Calculated properties

We ran HSE06 hybrid DFT on Al5PSb4 (R3m, #160) (+0.5% biaxial strain in the (0001) plane) and found that its theoretical lowest direct band-gap energy E_dir is 0.919 eV, its directionally averaged hole effective mass (harmonic mean) is 0.224 m_0, its total energy per atom referenced to zero strain is 0.538 meV/atom and its half-trace of the in-plane stress tensor (compression negative) is 0.647 GPa. When Sc2Hg3Sb4 (P-43m, #215) is calculated with vdW-DF2, the theoretical lowest direct band-gap energy E_dir is 0.627 eV. We ran r2SCAN0 on AgNaIn2Te4 (I-4, #82) and found that its theoretical lowest direct band-gap energy E_dir is 2.259 eV. Experiment gives Bi2Te2Se (R-3m) a band gap of 0.3 eV (n-type). We ran LDA (VWN) on tetradymite-type Bi2Te2Se (R-3m) (+3% uniaxial strain along [11-20]) (remark: doubtful: the gap is so narrow that the bands may be crossed or inverted) and found that its theoretical lowest direct band-gap energy E_dir is 0.020 eV. In the lab, LuVO4 (I41/amd) shows a band gap of 3.8 eV (single crystal). We ran HSE06 hybrid DFT on scheelite-type LuVO4 (I41/a) and found that its theoretical lowest direct band-gap energy E_dir is 4.136 eV and its median of the energy distribution of optical transitions is 8.371 eV. We ran HSE06 hybrid DFT on Pb2OPo (P4/nmm, #129) and found that its theoretical lowest direct band-gap energy E_dir is 1.144 eV. As measured, NaF (Fm-3m) has an optical gap of 10.6 eV (lowest absorption peak). We ran HSE06@PBE on rocksalt sodium fluoride (Fm-3m, #225) and found that its theoretical lowest direct band-gap energy E_dir is 8.512 eV. Experiment gives SrCu2O2 (I41/amd) a band gap of 3.3 eV (tetragonal, direct). We ran DFT (PBEsol) on SrCu2O2 (I41/amd, #141) and found that its theoretical lowest direct band-gap energy E_dir is 1.695 eV. When InAl4Sb2As3 (I-4m2) is calculated with optB86b-vdW, the theoretical lowest direct band-gap energy E_dir is 0.639 eV. Experiment gives Sc2Se3 (Fddd) a band gap of 2.13 eV. We ran HSE06 hybrid DFT on scandium(III) selenide (Sc2Se3) (Pnma, #62) and found that its theoretical lowest direct band-gap energy E_dir is 0.944 eV and its median of the energy distribution of optical transitions is 4.357 eV. We ran WC on CdAl2Te4 (P-42m, #111) and found that its theoretical lowest direct band-gap energy E_dir is 1.425 eV. When C6FI2N3O6 (C2) is calculated with HSE06+D3, the theoretical lowest direct band-gap energy E_dir is 3.225 eV.